crystal; symmetry; system; measured; theory; remark; result
HfGeO4; #18; -; -; MACE-MPA-0+D3(BJ) (machine-learned potential); -; formation energy -2.75 eV per atom
InSbSTe2; -; sheet, on the lattice of BiSbSTe2; -; MACE-MPA-0 (machine-learned potential); -; min. optical phonon freq. at Γ (imag. as negative) 16.91 cm⁻¹
Ca2BiTaO6; #87; 5 GPa; -; GGA-PBE; -; mean atomic volume 13.9 Å³/atom
BaPbTi2O6; Amm2; -; -; SevenNet-l3i5 (machine-learned potential); -; formation energy -2.70 eV per atom
gamma-Si3N4; Fd-3m; at 4.5 GPa; Si3N4 (P63/m) at ambient pressure: volume 10.39 Å³/atom (150 K, diffraction); RPBE; -; mean atomic volume 8.4 Å³/atom
Hf3AlN; Cmcm; -; Hf3AlN (phase not stated): density 11.2 g/cm³ (ceramic); GGA-PBE; -; "cell length a 3.318 Å; unit-cell parameter b 11.39 Å; lattice constant c 8.890 Å; density 11.40 g/cm3; mean NN distance 2.371 Å; minimum distance from N to its nearest neighbors 2.240 Å"
Ag; -; -; -; optB88-vdW; -; "near-Fermi-level density of states (DOS, window half-width ≈ 0.2 eV) 0.275 states/eV per atom; avg. Fermi velocity vF 14.07 10⁵ m/s"
D023 ZrAl3; #139; -; -; GGA-PBEsol; -; near-Fermi-level density of states (DOS, window half-width ≈ 0.2 eV) 0.268 states/eV per atom
Ga4TeSeS2; #156; (0001) in-plane biaxial strain of -2%; -; PET-MAD-S 1.6+D3(BJ) (machine-learned potential); without LO-TO splitting; highest Γ-point phonon frequency 349 cm⁻¹
cubic SrTiO3; #221; (001) in-plane biaxial strain of +2%; unstrained SrTiO3 (Pm-3m): volume 11.91 Å³/atom (diffraction); DFT-LDA; -; mean atomic volume 11.9 Å³/atom
ZrVC2; #123; -; -; GGA-PBE; -; mean atomic volume 11.1 Å³/atom
GaAl4P4As; #160; 8 GPa; -; GGA-PBEsol; -; conduction-band effective mass 0.31 m0
Zn3S2Se; #156; (0001) in-plane biaxial strain of -4.5%; -; Stillinger-Weber (force field); -; "ΔE vs. the undeformed cell 46.09 meV per atom; average in-plane stress (tensile positive) -9.765 GPa"
CrMnNi2As2; #189; (0001) in-plane biaxial strain of +1%; -; GGA-PBEsol; -; lattice strain perpendicular to the (0001) planes -1.064 %
NbW5; #65; -; -; GGA-PBEsol; -; "near-Fermi-level density of states (DOS, window half-width ≈ 0.2 eV) 0.418 states/eV per atom; polycrystalline shear modulus in the Voigt-Reuss-Hill approximation 138.0 GPa; VRH-averaged elastic modulus E 358.4 GPa"
wurtzite GaAs; #186; -; GaAs (F-43m): volume 22.59 Å³/atom (diffraction); CHGNet 0.3.0 (machine-learned potential); -; mean atomic volume 23.9 Å³/atom